Calculated properties

Ti3CN2 (P-3m1) (on the lattice of Hf3CN2) was studied in DFT (PBEsol), where its density of states within about 0.2 eV of the Fermi energy equals 0.496 states/eV per atom.
Within r2SCAN meta-GGA, RuNi (R-3m) is found to have a density of states within about 0.2 eV of the Fermi energy of 1.184 states/eV per atom, a Fermi velocity averaged over the Fermi surface of 4.064 10⁵ m/s, a ħω_p (directional average) of 7.710 eV, an in-plane Drude plasma frequency of 8.090 eV, a c-axis Drude plasma frequency of 6.889 eV and an orientationally averaged ρλ figure of merit of 4.707 10⁻¹⁶ Ω m².
antiperovskite Ni3CdC was studied in DFT (PBE), where its density of states within about 0.2 eV of the Fermi energy equals 0.814 states/eV per atom.
fluorite-type CoSi2 (Fm-3m, no. 225) (uniaxially strained by +2% along [110]) was studied in DFT-LDA, where its density of states within about 0.2 eV of the Fermi energy equals 0.338 states/eV per atom, its Fermi velocity averaged over the Fermi surface equals 7.509 10⁵ m/s, its ħω_p (directional average) equals 6.508 eV, its orientationally averaged ρλ figure of merit equals 9.173 10⁻¹⁶ Ω m², its strain energy per atom equals 3.680 meV per atom and its uniaxial tensile stress (negative in compression) equals 4.827 GPa. As measured, unstrained CoSi2 (Fm-3m) has a plasma energy of 5.8 eV (optical).
rhombohedral Al2AsP (R-3m, no. 166) was studied in DFT (PBE), where its density of states within about 0.2 eV of the Fermi energy equals 0.326 states/eV per atom and its Fermi velocity averaged over the Fermi surface equals 7.137 10⁵ m/s.
trigonal Zr3CN2 (P-3m1, no. 164) was studied in PBEsol+SOC, where its density of states within about 0.2 eV of the Fermi energy equals 0.296 states/eV per atom.
hexagonal LiPt (P-6m2, no. 187) was studied in DFT (PBE) (remark: doubtful), where its density of states within about 0.2 eV of the Fermi energy equals 0.311 states/eV per atom.
Within r2SCAN meta-GGA, CsCl-type AgCd (uniaxial ε_[111] = +2.4%, ε⊥ = 0) is found to have a density of states within about 0.2 eV of the Fermi energy of 0.244 states/eV per atom, a Fermi velocity averaged over the Fermi surface of 15.99 10⁵ m/s, a ħω_p (directional average) of 9.250 eV, an in-plane Drude plasma frequency of 9.235 eV, a c-axis Drude plasma frequency of 9.280 eV and an orientationally averaged ρλ figure of merit of 9.117 10⁻¹⁶ Ω m².
Within MS2, rhombohedral TiNbC2 (R-3m, no. 166) (in the TiCrC2 lattice) is found to have a density of states within about 0.2 eV of the Fermi energy of 0.265 states/eV per atom and a Fermi velocity averaged over the Fermi surface of 7.136 10⁵ m/s.
Within r2SCAN meta-GGA, trigonal PdAuSiSb (P3m1, no. 156) is found to have a density of states within about 0.2 eV of the Fermi energy of 0.383 states/eV per atom and a Fermi velocity averaged over the Fermi surface of 8.625 10⁵ m/s.
AlIn2N2P (I-4m2) was studied in DFT (PBE) (remark: doubtful), where its density of states within about 0.2 eV of the Fermi energy equals 0.040 states/eV per atom.
Cu3Au-type Pt3In (under biaxial strain of -1.5% in the (001) plane, other dimensions fixed) was studied in r2SCAN meta-GGA, where its density of states within about 0.2 eV of the Fermi energy equals 0.682 states/eV per atom, its Fermi velocity averaged over the Fermi surface equals 4.311 10⁵ m/s, its ħω_p (directional average) equals 5.157 eV, its in-plane Drude plasma frequency equals 5.231 eV, its c-axis Drude plasma frequency equals 5.004 eV and its orientationally averaged ρλ figure of merit equals 9.378 10⁻¹⁶ Ω m².
Within DFT (PBE), fcc Ag (pressurized to 15 GPa) is found to have a density of states within about 0.2 eV of the Fermi energy of 0.243 states/eV per atom and a Fermi velocity averaged over the Fermi surface of 14.81 10⁵ m/s.
Within DFT-LDA, Au2AgIn (P3m1) (remark: doubtful) is found to have a density of states within about 0.2 eV of the Fermi energy of 0.231 states/eV per atom.
B2 YZn (Pm-3m, no. 221) was studied in BLYP, where its density of states within about 0.2 eV of the Fermi energy equals 1.186 states/eV per atom and its Fermi velocity averaged over the Fermi surface equals 2.924 10⁵ m/s.
Within DFT (PBEsol), trigonal TiVCN (P3m1, no. 156) is found to have a density of states within about 0.2 eV of the Fermi energy of 0.293 states/eV per atom, a Fermi velocity averaged over the Fermi surface of 3.356 10⁵ m/s, a polycrystalline shear modulus in the Voigt-Reuss-Hill approximation of 155.3 GPa, an E_VRH of 397.8 GPa, an elastic tensor component C11 of 563.2 GPa and an elastic tensor component C12 of 175.6 GPa.
Ti2AlC MAX phase (P63/mmc) was studied in DFT-LDA, where its density of states within about 0.2 eV of the Fermi energy equals 0.333 states/eV per atom.
Within DFT (PBEsol), AlB2-type VB2 (uniaxial ε_[11-20] = +1.5%, ε⊥ = 0) is found to have a density of states within about 0.2 eV of the Fermi energy of 0.396 states/eV per atom, a Fermi velocity averaged over the Fermi surface of 4.978 10⁵ m/s, a ħω_p (directional average) of 6.114 eV, an orientationally averaged ρλ figure of merit of 7.127 10⁻¹⁶ Ω m², a strain energy per atom of 3.691 meV per atom and a uniaxial tensile stress (negative in compression) of 10.14 GPa.
Within revPBE, trigonal HfMoSi (P3m1, no. 156) is found to have a density of states within about 0.2 eV of the Fermi energy of 0.518 states/eV per atom and a Fermi velocity averaged over the Fermi surface of 4.230 10⁵ m/s.
C54 TiSi2 (+2% biaxial strain parallel to (001)) was studied in PW91, where its density of states within about 0.2 eV of the Fermi energy equals 0.362 states/eV per atom.
Within DFT (PBEsol), orthorhombic BaGe (Cmcm, no. 63) (in the BaSi lattice) is found to have a density of states within about 0.2 eV of the Fermi energy of 0.372 states/eV per atom, a Fermi velocity averaged over the Fermi surface of 3.504 10⁵ m/s, a ħω_p (directional average) of 2.171 eV and an orientationally averaged ρλ figure of merit of 44.01 10⁻¹⁶ Ω m².
hcp Zn (P63/mmc, no. 194) was studied in r2SCAN meta-GGA, where its density of states within about 0.2 eV of the Fermi energy equals 0.173 states/eV per atom and its Fermi velocity averaged over the Fermi surface equals 15.14 10⁵ m/s.
Within AM05, tetragonal TiNb2Al (P4/mmm, no. 123) is found to have a density of states within about 0.2 eV of the Fermi energy of 1.030 states/eV per atom and a Fermi velocity averaged over the Fermi surface of 2.678 10⁵ m/s.
Within r2SCAN meta-GGA, fcc Ba is found to have a density of states within about 0.2 eV of the Fermi energy of 1.590 states/eV per atom and a Fermi velocity averaged over the Fermi surface of 2.831 10⁵ m/s.
RhCu (P3m1) (on the lattice of AlCu) was studied in DFT-LDA, where its density of states within about 0.2 eV of the Fermi energy equals 1.142 states/eV per atom and its Fermi velocity averaged over the Fermi surface equals 3.073 10⁵ m/s.
Within DFT (PBEsol), cubic Mg2Zn (Fm-3m, no. 225) is found to have a density of states within about 0.2 eV of the Fermi energy of 0.478 states/eV per atom, a Fermi velocity averaged over the Fermi surface of 9.237 10⁵ m/s, a ħω_p (directional average) of 7.388 eV and an orientationally averaged ρλ figure of merit of 9.215 10⁻¹⁶ Ω m².
hexagonal AlCu (P63/mmc, no. 194) (in the SnCu lattice) was studied in PW91, where its density of states within about 0.2 eV of the Fermi energy equals 0.517 states/eV per atom and its Fermi velocity averaged over the Fermi surface equals 9.025 10⁵ m/s.
alpha-Ta was studied in DFT (PBE), where its density of states within about 0.2 eV of the Fermi energy equals 1.300 states/eV per atom, its Fermi velocity averaged over the Fermi surface equals 6.151 10⁵ m/s, its ħω_p (directional average) equals 9.082 eV, its orientationally averaged ρλ figure of merit equals 4.136 10⁻¹⁶ Ω m², its polycrystalline shear modulus in the Voigt-Reuss-Hill approximation equals 67.05 GPa and its E_VRH equals 181.2 GPa. Measurements on Ta (Im-3m) find a plasma energy of 6.2 eV, a shear modulus of 68.8 GPa (polycrystal, ultrasonic interferometry with X-ray diffraction to 12 GPa) and a Young's modulus of 186 GPa (wire).
tetragonal BaPd2P2 (I4/mmm, no. 139) was studied in DFT-LDA, where its density of states within about 0.2 eV of the Fermi energy equals 0.391 states/eV per atom, its polycrystalline shear modulus in the Voigt-Reuss-Hill approximation equals 53.24 GPa, its E_VRH equals 138.2 GPa, its elastic tensor component C11 equals 174.7 GPa, its elastic tensor component C12 equals 84.67 GPa and its elastic tensor component C13 equals 84.34 GPa.
hcp Hf was studied in DFT-LDA, where its density of states within about 0.2 eV of the Fermi energy equals 0.807 states/eV per atom and its Fermi velocity averaged over the Fermi surface equals 3.874 10⁵ m/s.
Within r2SCAN meta-GGA, cubic K (Im-3m, no. 229) (under biaxial strain of -2.4% in the (110) plane, other dimensions fixed) is found to have a density of states within about 0.2 eV of the Fermi energy of 0.690 states/eV per atom, a Fermi velocity averaged over the Fermi surface of 8.993 10⁵ m/s, a ħω_p (directional average) of 4.317 eV, an orientationally averaged ρλ figure of merit of 22.23 10⁻¹⁶ Ω m², a strain energy per atom of 2.234 meV per atom and an average in-plane normal stress (+ tensile, − compressive) of -0.209 GPa. In experiments on unstrained K (bcc, Im-3m), the plasma energy is 3.72 eV (optical).
HfRu3 (Pm-3m) was studied in LAK, where its density of states within about 0.2 eV of the Fermi energy equals 1.100 states/eV per atom and its Fermi velocity averaged over the Fermi surface equals 4.733 10⁵ m/s.